[vdW-DF3-opt2] Hf₃S₃SeTe₂ (#157): volume per atom = 25 Å^3/atom
[GGA-PBEsol] Y₂Pd₂Ge (#71), fixed La₂Pd₂Ge cell: room-temperature resistivity = 81 uOhm cm
[r²SCAN+D3(BJ)-ATM] Rb₂KTcO₄ (#82): theoretical minimum direct energy gap = 1.406 eV
[DD-r²SCANH+SOC] CsRb2MgBr5 (Immm), +1.5% biaxial strain in the (100) plane: theoretical minimum direct energy gap = 6.790 eV
[GGA-PBEsol] ZrTa₅C₆ (#164): room-temperature resistivity = 20 uOhm cm
[vdW-DF3-opt2] RuO4 (I-42m), at 6 GPa: lowest optical phonon frequency at Γ (imaginary shown as negative) = 164.5 cm⁻¹
[r2SCAN meta-GGA] ordered Ba₀.₅Sr₂.₅SiO₅ (#42): mean bond length at the Sr site for 8-fold coordination = 2.727 angstrom
[PET-MAD-S 1.6 (machine-learned potential)] Mo3Ir2Cu3 (Amm2): volume per atom = 14 Å^3/atom
[r²SCAN+D3(BJ)-ATM] Be₂ScWS₃O₃ (#1) (remark: doubtful: a missing or small moment may come from starting with too little spin, or none): electronic density of states near the Fermi level (within about 0.2 eV) = 0.416 states/eV per atom
[DFT-LDA] ordered BaZr₀.₅Ti₀.₅N₂ (#99), +2.4% (001) biaxial strain, out-of-plane dimension fixed: theoretical minimum direct energy gap = 0.703 eV
[r2SCAN meta-GGA] AgTlGeSe4 (I-4): theoretical minimum direct energy gap = 0.619 eV
[r2SCAN meta-GGA] WTiGe2 (P-6m2): 300 K lattice-scattering resistivity in the basal plane = 17.17 uOhm cm, ρph(300 K) along c = 29.21 uOhm cm, electron-phonon interaction constant lambda = 0.405, electron mean free path at 300 K = 7.185 nm
[r2SCAN meta-GGA] NiSn₂ (#225): calculated density = 8.167 g/cm^3, average nearest-neighbor distance = 2.694 angstrom, unit cell dimension a = 6.222 angstrom, mean distance between the tin site and the 4 closest atoms = 2.694 angstrom
[HSE06+D3(BJ)] Cu2Bi2O2SSe (P4mm), +1.2% uniaxial strain along [001]: lowest optical phonon frequency at Γ (imaginary shown as negative) = 57.52 cm⁻¹
[HISS+SOC] ordered Sr₀.₅Ca₀.₅SbO₂Cl (#38): bulk modulus B = 56 GPa
[SCAN] Sn₇C (#6) (remark: doubtful: it includes the strain energy of another functional's geometry): E_f = 0.4 eV atom⁻¹
[HSE06 hybrid DFT] ZnAl4P4S (R3m): theoretical band gap = 2.3 eV
[rSCAN] Co3GaAl2 (P4/mmm): volume per atom = 11 Å^3/atom
[GGA-PBEsol] CdHg₂Mn₂O₅ (#160): electronic density of states near the Fermi level (within about 0.2 eV) = 0.292 states/eV per atom, spin polarisation near the Fermi level = 60.48 %, largest local spin magnetic moment μ_spin = 4.037 μ_B
[HSE06 hybrid DFT] LaNi₂Mg (#166): E_f = -0.2 eV atom⁻¹
[GFN1-xTB (tight binding)] InN (#216), ε_biax = -2.4% in the (001) plane: volume per atom = 17 Å^3/atom [observed: unstrained InN (P63mc): volume 15.39 Å³/atom (diffraction)]
[SevenNet-l3i5+D3(BJ) (machine-learned potential)] Cs₂SrOsO₆ (#225): volume per atom = 17 Å^3/atom
[r2SCAN meta-GGA] KZn₂BSe₃Cl₂ (#155) (remark: without LO-TO splitting): highest-frequency Γ mode without LO–TO splitting = 748 cm⁻¹
[GGA-PBEsol] Rb₂PdCl₃Br (#38): Debye temperature from elastic constants = 151.9 K
[HSE06 hybrid DFT] CsKNaSb (#164): lowest optical phonon frequency at Γ (imaginary shown as negative) = 34.58 cm⁻¹
[r2SCAN meta-GGA] Ta₃AlC₂ (#194), uniaxial [11̄00] strain of +1.5%, laterally clamped: average nearest-neighbor distance = 2.307 angstrom, shortest C–neighbor distance in the first coordination shell = 2.191 angstrom, distance from carbon to the furthest atom in its first coordination sphere = 2.229 angstrom
[r2SCAN meta-GGA] SrRu₂SiP (#107): volume per atom = 18 Å^3/atom
[PET-OMAD-S (machine-learned potential)] Zr₄CN₃ (#65): bulk modulus B = 234 GPa
[r²SCAN+D3(BJ)] Ga₃BP₃Bi (#38): volume per atom = 20 Å^3/atom
[MACE-MPA-0 (machine-learned potential)] Zn₂ScPd₂ (#12): bulk modulus B = 86 GPa
[GGA-PBEsol] Al₃PAs₂ (#119): lowest optical phonon frequency at Γ (imaginary shown as negative) = 88.33 cm⁻¹, mean clamped-ion dielectric constant = 9.188, orientationally averaged refractive index in the long-wavelength limit = 3.031
[GGA-PBEsol] ordered Zn₀.₂₅Hg₀.₇₅S (#160): theoretical band gap = 0.0 eV